Ni2SiGe (space group Pmc21) by PBEsol → lattice constant a 3.368 angstrom, b-axis lattice constant 5.661 angstrom, unit-cell edge length c 5.235 angstrom, crystallographic density Dx 7.257 g cm⁻³, average nearest-neighbour interatomic distance 2.293 angstrom, minimum atomic pair distance r_min 2.269 angstrom
Cs3RbH4 (space group Pm-3m) by PBEsol → me* 0.47 m₀
Ti3Mo2WSe12 (space group P-62m) by r²SCAN+rVV10 → formation enthalpy -0.93 eV per atom
(11-20)-oriented Hf2CN surface (space group R-3m), 6.4 Å thick film by PBEsol → average nearest-neighbour interatomic distance 2.131 angstrom, film thickness measured between the outermost atomic centers 4.798 angstrom, minimum atomic pair distance r_min 2.116 angstrom
(100)-oriented HfTiSi2 surface (space group Pmn2_1), 5.6 Å thick film by PBE → specific surface energy 1.86 J/m^2
WMoSe3Te (space group P3m1), P incorporated on the Te sublattice (PTe), substituted fraction x = 1/4 by rev-vdW-DF2 → substitution energy 0.14 eV
W2Mo2S3Se5 (space group P3m1), neutral W antisite on the Mo site (WMo) (next to 3 S and 3 Se), 36-site supercell, all Δμ = 0 relative to the elemental phases by rev-vdW-DF2 (remark: doubtful: it includes the strain energy of another functional's geometry) → energy of formation 0.24 eV
(100)-oriented Si9C surface (space group Imm2), 7.3 Å thick film by LDA (remark: doubtful: it includes the strain energy of another functional's geometry) → specific surface energy 1.54 J/m^2
wurtzite AlN (space group P63mc), (10-10) surface, 16.2 Å film by revTPSS → calculated lowest direct bandgap 3.025 eV [experiment: bulk AlN (wurtzite, P63mc): band gap = 6.23 eV]
H2P2ZrO6 (space group P-3m1), two-dimensional crystal, 1 layer thick by HSE06@PBE → EA 1.47 eV
Y2In (space group P6_3/mmc) by PBEsol → lattice constant a 5.317 angstrom, unit-cell edge length c 6.642 angstrom, crystallographic density Dx 5.976 g cm⁻³, average nearest-neighbour interatomic distance 3.154 angstrom, minimum atomic pair distance r_min 3.070 angstrom [experiment: a = 5.37, c = 6.79 Å (diffraction)]
(11-20)-oriented indium gallium zinc oxide surface (space group R3m), 6.7 Å thick film by r2SCAN → specific surface energy 1.21 J/m^2
IrSb3 (space group Im-3), Ru substituting for Ir, 1 in 8 by HSEsol (remark: doubtful) → net μ_spin per cell 1 μ_B
KFeSe2 (space group C2/c) by PBE (remark: not the ground state) → net magnetic moment μ 0.73 μB/atom
CsNbWO6 (space group Imma), neutral missing Cs atom (VCs), 36-atom host supercell by PBEsol → average outward displacement of the defect's nearest neighbors 0.021 angstrom, maximum host-atom displacement 0.210 angstrom
CuAu-ordered AlGaAs2 (space group P-4m2), neutral missing As atom (VAs), 32-atom host supercell by LDA (remark: doubtful) → net μ_spin per cell 0.000 μ_B, largest single-site spin moment (m_max) 0.000 μ_B
(10-10)-oriented NiCdSn2 surface (space group P-3m1), 3.7 Å thick film by PBE → average DOS within approximately ±0.2 eV of the Fermi level 0.753 states/eV per atom
hexagonal hafnium diboride by LAK → average DOS within approximately ±0.4 eV of the Fermi level 0.094 states/eV per atom
TaNbAsP (space group Pc), Hf incorporated on the Nb sublattice (HfNb), substituted fraction x = 1/8 by r2SCAN → lattice constant a 4.798 angstrom, b-axis lattice constant 4.806 angstrom, unit-cell edge length c 6.298 angstrom, average nearest-neighbor distance at the 6-coordinate dopant site 2.615 angstrom, ΔV/V (per-atom volumes) 0.723 %
(100)-oriented SnGeO4 surface (space group P-42_1m), 6.9 Å thick film by HSE06@PBE → calculated Eg 3.40 eV
(100)-oriented theta-aluminum(III) oxide surface, 11.4 Å thick film by SevenNet-0 (machine-learned potential) → specific surface energy 0.59 J/m^2 [experiment: Al2O3 (phase not stated): mean surface energy = 0.905 J/m² (face)]
GaAlO3 (space group R3m), neutral missing Al atom (VAl) (6-fold site), 40-site supercell, all Δμ = 0 relative to the elemental phases by PBEsol → energy of formation 11.12 eV
Cd3ZnS2Se2 (space group P1), neutral missing Cd atom (VCd) (next to 2 S and 2 Se), 32-site supercell, all Δμ = 0 relative to the elemental phases by r2SCAN (remark: doubtful: it includes the strain energy of another functional's geometry) → energy of formation 4.14 eV
Si2SnGe (space group P-4m2) by PBE → mean atomic volume 24.9 A^3/atom
MoSi4C5 (space group P3m1), B substituting for Si (site 4 of 4), 1 in 16 by PBEsol → substitution energy 1.37 eV
TiSn2S4Se2 (space group Cm), two-dimensional crystal, 1 layer thick by MACE-MPA-0+D3(BJ) (machine-learned potential) → formation enthalpy -0.64 eV per atom
(0001)-oriented D019 MgCd3 surface (space group P6_3/mmc), 5.1 Å thick film by PET-OMat-S (machine-learned potential) → specific surface energy 0.38 J/m^2
(0001)-oriented phenacite-type trigermanium tetranitride surface, 7.8 Å thick film by HSE06@PBE → IP 6.79 eV
Pt3TeSe5 (space group P3m1), neutral missing Se atom (VSe) (site 5 of 5), 36-site supercell, all Δμ = 0 relative to the elemental phases by SevenNet-0 (machine-learned potential) (remark: doubtful: it includes the strain energy of another functional's geometry) → energy of formation 0.42 eV
(010)-oriented RuTiO4 surface (space group Cmmm), 13.3 Å thick film by PBE → specific surface energy 0.49 J/m^2
Bi2OS2, two-dimensional crystal by SCAN → calculated Eg 2.15 eV
HfZr2Ti3N6 (space group C2/m) by SevenNet-0 (machine-learned potential) → lowest Γ-point phonon frequency excluding acoustic modes (imaginary reported as negative) 108.1 1/cm